First-principles data

Experimentally, PbI2 (R-3m) has a volume of 41.84 Å³/atom (diffraction). At the DFT-PBE level, PbI2 (Cmmm) shows a volume of 48.9 Å^3/atom.